compound; space group; system; observed; functional; result
InGa4P5; I-4m2; -; -; r²SCAN; volume 21.3 Å³ per atom
BaMn2Bi2; I4/mmm; at 0.5 GPa; BaMn2Bi2 (I4/mmm): ordered moment = 3.83 μB (for Mn, at 4 K, by neutron diffraction, on a single crystal); PBEsol; "density of states within about 0.2 eV of the Fermi level 0.133 states/eV per atom; largest spin moment on one atom 3.801 μB"
SrGeTa2O8; C2/m; constrained to the SrGeV2O8 lattice; -; PBEsol; "lowest optical phonon at the zone centre (negative if imaginary) 16.21 cm⁻¹; mean electronic relative permittivity 3.664; long-wavelength refractive index (mean over directions) 1.914"
CaMgVI6; P312; +2% equibiaxial strain in (0001); -; LDA; magnetic moment 0.33 μB per atom
CsCl-type VRu; -; under biaxial strain of +3% in the (110) plane, other dimensions fixed; -; HSE06; "density of states within about 0.2 eV of the Fermi level 1.199 states/eV per atom; mean Fermi velocity 3.902 10⁵ m/s; energy relative to the unstrained cell 38.57 meV/atom; mean in-plane stress, positive in tension 14.91 GPa"
CsLaTe2; R3m; -; -; HSE06; electron effective mass 0.57 electron masses
CaLa2SnO6; R3; on the lattice of PbLa2SnO6; -; HISS+SOC; theoretical band gap 5.62 eV
WAlS4; P21/c; -; -; LDA; density of states within about 0.4 eV of the Fermi level 0.439 states/eV per atom
MnCo2AuN; P4/mmm; constrained to the MnCo2CuN lattice; -; PBEsol+SOC; magnetic moment 1.12 μB per atom
ordered Hf1.5Zr0.5Si; Fmm2; -; -; PET-MAD-S 1.6 (machine-learned potential); "highest zone-centre vibration of the computed cell 322.3 cm⁻¹; energy of mixing from Hf2Si and Zr2Si in the I4/mcm structure 0.519 meV/atom"
palladium(II) selenite; P21/m; under biaxial strain of -2.4% in the (001) plane, other dimensions fixed; -; HSE06; theoretical smallest direct gap 3.062 eV
iridium; -; uniaxial strain ε = -1.5% along [111]; unstrained Ir (Fm-3m): volume = 14.15 Å³/atom (diffraction); GFN1-xTB (tight binding); volume 15.2 Å³ per atom